Computed values

As measured, BaSi2 (Pnma) has a smallest direct gap of 1.39 eV (film, 500 nm, 295 K, direct absorption edge from photocurrent spectrum).
Q: What does DD-r2SCANH give for orthorhombic barium disilicide (under uniaxial strain of +1% in the [001] direction)?
A: The computed minimum direct energy gap is 1.573 eV.

Task: estimate the PBEsol result for In3Ga2P2Bi3 [C2] (remark: without LO-TO splitting).
Answer: highest optical phonon frequency at Γ 323 cm⁻¹

Experimentally, LaFeO3 (orthorhombic perovskite, Pnma) at ambient pressure has a saturation moment per atom of 0.0088 μB (single crystal, in a saturating field, weak ferromagnetic moment of canted antiferromagnet).
Task: estimate the mBEEF result for rhombohedral lanthanum ferrite (pressurized to 2.5 GPa).
Answer: net magnetic moment μ 0.98 Bohr magnetons per atom

Q: What does HSE06 give for RuSn2 [I4/mcm]?
A: The computed energy gap is 0.00 eV.